DFT results

PBE predicts that iron cobalt boride (FeCoB) (space group #46) (-2% biaxial strain in the (001) plane) has an a of 4.128 angstrom, a lattice constant b of 4.950 angstrom, a c-axis length of 5.127 angstrom, a ρ of 7.963 g/cc, a mean nearest-neighbour distance of 2.117 angstrom and a minimum first-shell coordination distance d_min of Fe of 2.142 angstrom.

PBE predicts that HgZn2S2Se (space group P3m1) has an a of 4.003 angstrom, a c-axis length of 20.22 angstrom, a ρ of 5.614 g/cc and a mean nearest-neighbour distance of 2.441 angstrom.

r2SCAN predicts that Rh2Sn intermetallic (space group #62) (-1% uniaxial strain along [010]) has an a of 5.577 angstrom, a lattice constant b of 4.185 angstrom, a c-axis length of 8.100 angstrom, a ρ of 11.40 g/cc, a mean nearest-neighbour distance of 2.660 angstrom and a minimum first-shell coordination distance d_min of Sn of 2.651 angstrom. Experiment gives Rh2Sn (Pnma) a = 5.52, b = 4.221, c = 8.209 Å (diffraction, on the paper's own axes).

PBEsol predicts that Pb3Ge3WO12 (space group R3) (+1% biaxial strain in the (0001) plane) has an a of 11.52 angstrom, a c-axis length of 8.580 angstrom, a ρ of 6.139 g/cc, a mean nearest-neighbour distance of 1.859 angstrom, a minimum first-shell coordination distance d_min of Pb of 2.374 angstrom and a d_max from Pb to its first coordination shell of 2.437 angstrom.

PBEsol gives CdZrO3 (cadmium zirconate) (space group #161) an a of 5.548 angstrom, a c-axis length of 14.48 angstrom, a ρ of 6.494 g/cc, a mean nearest-neighbour distance of 2.088 angstrom, a minimum first-shell coordination distance d_min of Cd of 2.221 angstrom and a d_max from Cd to its first coordination shell of 2.508 angstrom.

PBE+U predicts that Mg2Fe2OF6 (space group #227) has an a of 10.12 angstrom.

PBEsol predicts that HfSnS4 (space group Cmmm) (+0.75% uniaxial strain along [100]) has an a of 8.520 angstrom, a lattice constant b of 8.602 angstrom, a c-axis length of 3.711 angstrom, a ρ of 5.194 g/cc, a mean nearest-neighbour distance of 2.502 angstrom and a minimum first-shell coordination distance d_min of S of 2.493 angstrom.

PBEsol gives Ni7AuIn4 (space group P-6m2) (at 16 GPa) an a of 4.211 angstrom, a c-axis length of 10.19 angstrom, a ρ of 11.32 g/cc, a mean nearest-neighbour distance of 2.450 angstrom, a minimum first-shell coordination distance d_min of Ni of 2.431 angstrom and a d_max from Ni to its first coordination shell of 2.786 angstrom.

PBEsol gives D022 VNi3 (at 3 GPa) an a of 3.466 angstrom, a c-axis length of 7.081 angstrom, a ρ of 8.865 g/cc, a mean nearest-neighbour distance of 2.451 angstrom, a minimum first-shell coordination distance d_min of Ni of 2.451 angstrom and a d_max from Ni to its first coordination shell of 2.477 angstrom. In the lab, VNi3 (D022, I4/mmm) at ambient pressure shows a = 3.542, c = 7.173 Å.

r2SCAN predicts that ZrSi4GeN8 (space group #82) (-1.6% biaxial strain in the (001) plane) has an a of 6.644 angstrom, a c-axis length of 6.772 angstrom, a ρ of 4.314 g/cc, a mean nearest-neighbour distance of 1.760 angstrom, a minimum first-shell coordination distance d_min of Ge of 1.892 angstrom and a d_max from Ge to its first coordination shell of 1.892 angstrom.

PBEsol predicts that double perovskite Ba2ZnMoO6 has an a of 8.065 angstrom, a ρ of 6.736 g/cc, a mean nearest-neighbour distance of 2.127 angstrom, a minimum first-shell coordination distance d_min of O of 1.922 angstrom and a d_max from O to its first coordination shell of 2.111 angstrom. As measured, it has a = 8.103 Å.

r2SCAN predicts that hcp osmium (at 2.5 GPa) has an a of 2.735 angstrom, a c-axis length of 4.314 angstrom, a ρ of 22.61 g/cc, a mean nearest-neighbour distance of 2.673 angstrom, a minimum first-shell coordination distance d_min of Os of 2.673 angstrom and a d_max from Os to its first coordination shell of 2.735 angstrom. Experimentally, Os (hexagonal close-packed, P63/mmc) at ambient pressure has a = 2.733, c = 4.318 Å (300 K, powder XRD). Experimentally, Os (hexagonal, P63/mmc) at ambient pressure has a density of 22.6 g/cm³.

PBEsol gives Ge3Si3N8 (space group R3) (-3.6% biaxial strain in the (0001) plane) an a of 9.070 angstrom, a c-axis length of 5.895 angstrom, a ρ of 4.913 g/cc, a mean nearest-neighbour distance of 1.744 angstrom, a minimum first-shell coordination distance d_min of N of 1.718 angstrom and a d_max from N to its first coordination shell of 1.846 angstrom.

PBE gives indium gallium aluminum sulfide (In2GaAlS6) (space group #146) (at 1 GPa) an a of 6.384 angstrom, a c-axis length of 17.08 angstrom, a ρ of 4.286 g/cc, a mean nearest-neighbour distance of 2.433 angstrom, a minimum first-shell coordination distance d_min of Ga of 2.409 angstrom and a d_max from Ga to its first coordination shell of 2.634 angstrom.

PBE gives copper lead titanium oxide (Cu2PbTiO4) (space group #119) (at 10 GPa) an a of 4.116 angstrom, a c-axis length of 11.57 angstrom, a ρ of 7.562 g/cc, a mean nearest-neighbour distance of 2.059 angstrom, a minimum first-shell coordination distance d_min of O of 1.913 angstrom and a d_max from O to its first coordination shell of 2.059 angstrom.

r2SCAN predicts that calcite-type FeBO3 (space group R-3c) (+1.6% uniaxial strain along [0001]) (remark: not the ground state) has an a of 4.629 angstrom, a c-axis length of 14.71 angstrom, a ρ of 4.184 g/cc, a mean nearest-neighbour distance of 1.511 angstrom, a minimum first-shell coordination distance d_min of O of 1.379 angstrom and a d_max from O to its first coordination shell of 1.379 angstrom. Experiment gives unstrained FeBO3 (R-3c) a = 4.626, c = 14.493 Å (diffraction). Experiment gives unstrained FeBO3 (trigonal, R-3c) a density of 4.28 g/cm³ (298 K, X-ray density).

PBE predicts that Ga3AlPAs3 (space group #38) has an a of 4.022 angstrom, a lattice constant b of 8.039 angstrom, a c-axis length of 11.36 angstrom, a ρ of 4.449 g/cc, a mean nearest-neighbour distance of 2.437 angstrom and a minimum first-shell coordination distance d_min of Al of 2.456 angstrom.

PBE+U predicts that rubidium iron tantalum oxide (RbFe2TaO6) (space group #44) has an a of 3.644 angstrom, a lattice constant b of 8.220 angstrom and a c-axis length of 10.03 angstrom.

PBE gives magnesium zinc oxide (MgZn3O4) (space group #8) an a of 21.79 angstrom, a lattice constant b of 3.291 angstrom, a c-axis length of 5.676 angstrom, a ρ of 4.804 g/cc, a mean nearest-neighbour distance of 1.993 angstrom and a conventional unit cell angle β of 105.0 deg.

PBE gives ZrMn6Al6 intermetallic (space group #71) an a of 5.062 angstrom, a lattice constant b of 8.408 angstrom and a c-axis length of 8.565 angstrom.

PBEsol gives copper indium gallium oxide (Cu2InGaO4) (space group #164) an a of 3.138 angstrom, a c-axis length of 11.54 angstrom, a ρ of 6.338 g/cc and a mean nearest-neighbour distance of 1.899 angstrom.

PBE gives Zn5S3SeTe (space group #44) an a of 4.006 angstrom, a lattice constant b of 4.006 angstrom, a c-axis length of 28.13 angstrom, a ρ of 4.631 g/cc and a mean nearest-neighbour distance of 2.420 angstrom.

PBEsol gives Pd2GeSi (space group #4) (-1.5% biaxial strain in the (100) plane) an a of 5.060 angstrom, a lattice constant b of 4.635 angstrom, a c-axis length of 5.071 angstrom, a ρ of 8.819 g/cc, a mean nearest-neighbour distance of 2.463 angstrom and a minimum first-shell coordination distance d_min of Pd of 2.405 angstrom.

PBEsol predicts that La4Ni3O10 (La-4310) (space group #139) has an a of 3.794 angstrom, a c-axis length of 27.51 angstrom, a ρ of 7.477 g/cc, a mean nearest-neighbour distance of 2.065 angstrom, a minimum first-shell coordination distance d_min of La of 2.378 angstrom and a d_max from La to its first coordination shell of 2.745 angstrom. When it is measured, a = 3.843, c = 27.942 Å (single crystal, 301.15 K, single-crystal X-ray diffraction). When La4Ni3O10 (Fmmm) is measured, the density is 7.16 g/cm³ (powder, 298 K, from literature cell parameters, X-ray density).